{"formula": "rock salt zirconium nitride", "xc": "WC", "bulk elastic modulus [GPa]": 263, "experiment": "bulk modulus = 249 GPa (cubic rocksalt)"}
{"formula": "Co2 Pd1 Si6", "sg": "P-3m1", "xc": "PBEsol", "cell volume per atom [A^3/atom]": 13.6}
{"formula": "GST124", "case": "2D sheet", "xc": "LDA", "remark": "doubtful", "E_vac − E_CBM [eV]": 4.29}
{"formula": "scheelite-type AgTcO4", "sg": "I41/a", "xc": "r2SCAN+SOC", "cell volume per atom [A^3/atom]": 13.5, "experiment": "volume = 13.84 Å³/atom (100 K, diffraction)"}